First-principles data

monoclinic Sn2OF2 [C2/m, No. 12] by r2SCAN+rVV10 → lattice constant a 9.216 Å, lattice constant b 7.875 Å, lattice constant c 5.013 Å; vs experimental value: a = 9.296, b = 8.076, c = 5.074 Å (diffraction structure determination, on the paper's own axes)
orthorhombic CoAsO4 [Imma, No. 74], Ge-for-As substitution, 1 in 4 by r2SCAN → net spin moment of the cell 1 μB, largest spin moment on one atom 0.175 μB